Within PET-MAD-S 1.6 (machine-learned potential), anti-NiAs-type NbN (at p = 4 GPa) is found to have a cell volume per atom of 11 A^3/atom. In the lab, NbN (P63/mmc) at ambient pressure shows a volume of 10.55 Å³/atom (diffraction). Within PBEsol, rock-salt TiC is found to have a density of states within about 0.2 eV of the Fermi energy of 0.150 states/eV per atom, a direction-averaged Drude plasma frequency of 3.567 eV, an orientationally averaged ρλ figure of merit of 23.99 10⁻¹⁶ Ω m² and a ⟨vF⟩ of 5.667 10⁵ m/s. Within PBEsol, TaSi2C3 (P3m1, no. 156) (remark: doubtful) is found to have an electron-phonon resistivity at 300 K of 152 uOhm cm. Au (Fm-3m) was studied in BLYP, where its single-crystal elastic constant C44 equals 8.25 GPa, its direction-averaged Drude plasma frequency equals 8.493 eV, its orientationally averaged ρλ figure of merit equals 9.089 10⁻¹⁶ Ω m², its νH equals 0.467, its isotropic aggregate VP equals 2.580 km s⁻¹ and its polycrystalline shear wave velocity equals 0.642 km s⁻¹. Measurements on Au (Fm-3m) find a C44 of 42.3 GPa, a plasma energy of 9 eV (Drude, interband term separate), a Poisson's ratio of 0.425 (300 K, fully annealed bulk), a longitudinal speed of sound of 3.24 km/s (polycrystal, 295 K) and a transverse speed of sound of 1200 m/s (293 K, hard drawn). BaAlSi (P-6m2, no. 187) was studied in r2SCAN, where its single-crystal elastic constant C13 equals 21.57 GPa, its single-crystal elastic constant C33 equals 80.92 GPa, its single-crystal elastic constant C44 equals 37.57 GPa, its direction-averaged Drude plasma frequency equals 3.367 eV, its unscreened plasma energy in the basal plane equals 3.788 eV and its ωp ∥ c equals 2.305 eV. wurtzite SiC ((10-10)-plane biaxial strain: +1%, cell clamped out of plane) was studied in r²SCAN+rVV10, where its calculated smallest valence-to-conduction band gap at the same k-point equals 4.410 eV. Measurements on unstrained SiC (cubic, F-43m) find a smallest direct gap of 6.0 eV (300 K). Within RPBE, ordered In0.5Al0.5P (P3m1, no. 156) is found to have a cell volume per atom of 24 A^3/atom. cubic BSb was studied in PBEsol (remark: doubtful: the k-points may have missed a band edge, or a crossing of bands), where its conduction-band effective mass equals 0.33 m_e. kotulskite (PdTe) (P63/mmc) (+0.75% biaxial strain in the (0001) plane) was studied in PBEsol, where its density of states within about 0.2 eV of the Fermi energy equals 0.496 states/eV per atom, its ⟨vF⟩ equals 6.035 10⁵ m/s, its direction-averaged Drude plasma frequency equals 6.047 eV, its unscreened plasma energy in the basal plane equals 5.539 eV, its ωp ∥ c equals 6.953 eV and its orientationally averaged ρλ figure of merit equals 9.324 10⁻¹⁶ Ω m². Within TPSS, K2CaMgF6 (Fm-3m, no. 225) (remark: doubtful: it includes the strain energy of another functional's geometry) is found to have a mixing energy relative to KMgF3 and KCaF3 in the Pm-3m structure of -3.019 meV per atom. Within PET-OMAD-S (machine-learned potential), hcp Cd ((10-10) in-plane biaxial strain of +0.75%) is found to have a cell volume per atom of 21 A^3/atom. Experimentally, unstrained Cd (P63/mmc) has a volume of 21.59 Å³/atom (diffraction). Within LDA, RhCuAl2 (P4/mmm, no. 123) is found to have a density of states within about 0.2 eV of the Fermi energy of 0.278 states/eV per atom and a ⟨vF⟩ of 7.643 10⁵ m/s. W2BSi (P-6m2, no. 187) (lattice fixed to that of W2CSi) was studied in r2SCAN, where its density of states within about 0.2 eV of the Fermi energy equals 0.656 states/eV per atom, its ⟨vF⟩ equals 3.674 10⁵ m/s, its direction-averaged Drude plasma frequency equals 4.944 eV, its unscreened plasma energy in the basal plane equals 4.212 eV, its ωp ∥ c equals 6.151 eV and its orientationally averaged ρλ figure of merit equals 8.772 10⁻¹⁶ Ω m². Within GW (G0W0@PBEsol), K2Te (Fm-3m, no. 225) ((001) in-plane biaxial strain of -1%) is found to have a calculated band-gap energy of 3.7 eV. Within r2SCAN, GeSi3 (P-4m2) (-2.4% biaxial strain in the (001) plane) is found to have a perpendicular strain ε⊥ along the (001) normal of 1.735 %. Within PBE, wurtzite BN (at p = 5 GPa) is found to have a hole effective mass (harmonic mean over directions) of 0.695 m_e.